- monoclinic KNa₂S₃SbSe in No. 8: PBEsol volume 26 Å³ per atom
- tetragonal HfIn₄Ta in No. 123: HISS+SOC volume 22 Å³ per atom
- trigonal SSe₃Zn₄ in No. 156, at 1.5 GPa: Stillinger-Weber (force field) volume 22 Å³ per atom
- Y3ScO6 in R-3, +2% uniaxial strain along [11-20]: PBEsol volume 14 Å³ per atom
- Pt2Al3 in R-3m: HISS volume 15 Å³ per atom
- tetragonal Al₃Ga₂Sc in No. 115: LDA volume 17 Å³ per atom
- Ir3Ga2Al in P4/mmm: BEEF-vdW volume 14 Å³ per atom
- L12 Ni₃Sn: LDA volume 12 Å³ per atom [measured: volume 13.03 Å³/atom (diffraction)]
- Fr2BaSrF6 in Fm-3m, +1% biaxial strain in the (111) plane: r2SCAN volume 24 Å³ per atom
- tetragonal AsCa₂PSn₂ in No. 99: PBEsol volume 26 Å³ per atom
- rhombohedral B₂Ba₂O₆Sr in No. 166: PBEsol volume 15 Å³ per atom
- tetragonal NiRhSc₂ in No. 123: r2SCAN volume 16 Å³ per atom
- monoclinic Cl₂GeHgO₂Sn in No. 8: PBEsol (remark: doubtful) volume 20 Å³ per atom
- monoclinic Al₂AsGaInN₃ in No. 6: OFR2 volume 14 Å³ per atom
- tetragonal AlPb in No. 123: EAM (force field) volume 25 Å³ per atom
- orthorhombic Al₂Se₃ (aluminum selenide) in No. 44: r2SCAN volume 25 Å³ per atom [measured: Al2Se3 (Cc): volume 24.63 Å³/atom (diffraction)]